[SevenNet-0 (machine-learned potential)] MoTi in #221: Hill-averaged shear modulus G_H = 35.09 GPa, E_VRH = 99.25 GPa, relative energy vs. the Cmmm polymorph = -97.66 meV/atom, ν (Hill average) = 0.414, v_L (polycrystal) = 5.631 km s⁻¹, v_t (polycrystal) = 2.156 km s⁻¹
[PET-OMat-S (machine-learned potential)] Bi2Mg2Ca in #164, on the lattice of CaMg2Sb2: Hill-averaged shear modulus G_H = 22.10 GPa, E_VRH = 56.92 GPa, stiffness matrix element C11 = 76.27 GPa, stiffness matrix element C12 = 34.33 GPa, stiffness matrix element C13 = 29.11 GPa, stiffness matrix element C33 = 66.39 GPa
[PBEsol+D3(BJ)] wurtzite ZnS: Hill-averaged shear modulus G_H = 29.58 GPa, E_VRH = 80.05 GPa, stiffness matrix element C11 = 126.8 GPa, stiffness matrix element C12 = 72.89 GPa, stiffness matrix element C13 = 64.08 GPa [measured: shear modulus = 33.3 GPa (single crystal), Young's modulus = 87.3 GPa (single crystal), C11 = 122 GPa (single crystal, ultrasonic), C12 = 66.3 GPa, C13 = 50.9 GPa]
[PET-OMat-S (machine-learned potential)] MoReCo2P2 in Pmn21: Hill-averaged shear modulus G_H = 122.0 GPa, E_VRH = 315.0 GPa
[MACE-MPA-0 (machine-learned potential)] rhombohedral perovskite NbKO3: Hill-averaged shear modulus G_H = 29.19 GPa, E_VRH = 79.45 GPa, stiffness matrix element C11 = 177.6 GPa, stiffness matrix element C12 = 67.24 GPa, stiffness matrix element C13 = 44.93 GPa, stiffness matrix element C33 = 187.8 GPa
[PBE+D3(BJ)] ordered Mg0.5Zn0.5O in #166: Hill-averaged shear modulus G_H = 84.92 GPa, E_VRH = 215.7 GPa, relative energy vs. the I-42d polymorph = -94.42 meV/atom
[PET-OMAD-S (machine-learned potential)] AlGaInP3 in #156: Hill-averaged shear modulus G_H = 36.41 GPa, E_VRH = 93.84 GPa, stiffness matrix element C11 = 129.2 GPa, stiffness matrix element C12 = 49.20 GPa, stiffness matrix element C13 = 41.42 GPa, stiffness matrix element C33 = 143.6 GPa
[EAM (force field)] PtAgMo6 in #200: Hill-averaged shear modulus G_H = 110.0 GPa, E_VRH = 285.7 GPa, stiffness matrix element C11 = 423.6 GPa, stiffness matrix element C12 = 143.6 GPa, stiffness matrix element C44 = 93.49 GPa
[PBE+D3(BJ)] SnVS4 in #164: Hill-averaged shear modulus G_H = 25.44 GPa, E_VRH = 63.28 GPa, stiffness matrix element C11 = 133.5 GPa, stiffness matrix element C12 = 37.36 GPa, stiffness matrix element C13 = 16.95 GPa, stiffness matrix element C33 = 37.23 GPa
[Stillinger-Weber (force field)] ordered HgS0.75Se0.25 in #156: Hill-averaged shear modulus G_H = 22.69 GPa, E_VRH = 60.87 GPa, stiffness matrix element C11 = 96.12 GPa, stiffness matrix element C12 = 50.41 GPa, stiffness matrix element C13 = 45.48 GPa, stiffness matrix element C33 = 100.3 GPa
[PET-OMat-S (machine-learned potential)] ordered Hf0.5Zr0.5AuAl in #189: Hill-averaged shear modulus G_H = 57.69 GPa, E_VRH = 150.8 GPa, stiffness matrix element C11 = 188.8 GPa, stiffness matrix element C12 = 85.44 GPa, stiffness matrix element C13 = 110.7 GPa, stiffness matrix element C33 = 180.7 GPa
[GGA-PBE] SrHfO3 in Pm-3m, on the lattice of SrTiO3: Hill-averaged shear modulus G_H = 138.1 GPa, E_VRH = 358.5 GPa, stiffness matrix element C11 = 617.8 GPa, stiffness matrix element C12 = 135.3 GPa, stiffness matrix element C44 = 93.35 GPa [measured: unstrained SrHfO3 (orthorhombic perovskite, Pnma): shear modulus = 87.9 GPa (ceramic, 298 K, 91% dense, ultrasonic pulse-echo); unstrained SrHfO3 (perovskite, Pnma): Young's modulus = 194 GPa]
[MACE-MPA-0 (machine-learned potential)] SnSi4Ge5 in R3m: Hill-averaged shear modulus G_H = 34.11 GPa, E_VRH = 87.82 GPa, stiffness matrix element C11 = 117.7 GPa, stiffness matrix element C12 = 44.40 GPa, stiffness matrix element C13 = 41.92 GPa, stiffness matrix element C33 = 128.2 GPa
[PET-OMat-S (machine-learned potential)] NiCoMo2Si2 in #166: Hill-averaged shear modulus G_H = 27.66 GPa, E_VRH = 78.92 GPa, stiffness matrix element C11 = 200.7 GPa, stiffness matrix element C12 = 176.9 GPa, stiffness matrix element C13 = 160.8 GPa, stiffness matrix element C33 = 214.9 GPa
[MACE-MPA-0 (machine-learned potential)] GaCuO2 in #156: Hill-averaged shear modulus G_H = 15.87 GPa, E_VRH = 41.97 GPa, stiffness matrix element C11 = 100.8 GPa, stiffness matrix element C12 = 56.00 GPa, stiffness matrix element C13 = 15.16 GPa, stiffness matrix element C33 = 39.26 GPa
[PET-OMat-S (machine-learned potential)] LaO in #225: Hill-averaged shear modulus G_H = 49.38 GPa, E_VRH = 130.3 GPa, stiffness matrix element C11 = 232.5 GPa, stiffness matrix element C12 = 63.95 GPa, stiffness matrix element C44 = 33.99 GPa